Computed values

Pd2MnSn in Fm-3m; vdW-DF3-opt2; spin magnetic moment of Mn: 3.88 μ_B; vs experiment: ordered moment = 4.23 μB (for Mn, magnetic and neutron diffraction study)